DFT results

LiSc2Pt (Fm-3m) was studied in DFT (LDA) (remark: doubtful: it includes the strain energy of another functional's geometry), where its ΔHf equals -0.74 eV/atom.

Sn₂ZnNiMg₂ (R3m) was studied in DFT (LDA), where its DOS near EF (about ±0.2 eV) equals 0.375 states/eV per atom.

Within DFT (LDA), corundum-type In₂O₃ is found to have an atomic volume of 12.6 Å3/atom. Experiment gives it a volume of 12.61 Å³/atom (diffraction).

Within DFT (LDA), a neutral silicon-on-molybdenum antisite (SiMo) in ordered W₀.₅Mo₀.₅Si₂ (Cmmm) (calculated in a cell of 48 atoms) is found to have an avg. 1NN radial relaxation around the defect (+ outward, − inward) of 0.033 angstrom and a maximum atomic displacement in the host lattice of 0.046 angstrom.

the ordered ZnS₀.₅Te₀.₅ (112̄0) surface (P3m1) (6.1 Å thick film) was studied in DFT-PBE, where its CBM depth below vacuum equals 3.42 eV.

the Sn₂Pb₃S₅ (010) surface (C2/m) (4.2 Å thick film) was studied in DFT-PBEsol, where its computed smallest direct gap equals 1.648 eV.

Within HSE06@PBE, the (110) surface of LiAgF2 (I-42d) (7.3 Å film) is found to have a CBM depth below vacuum of 4.00 eV.

Within DFT (LDA), the hexagonal CdTe (101̄0) surface (P6₃mc) (11.8 Å thick film) is found to have a computed E_gap of 1.19 eV. Measurements on CdTe (P63mc) find a band gap of 1.47 eV (film, UV-Vis absorption).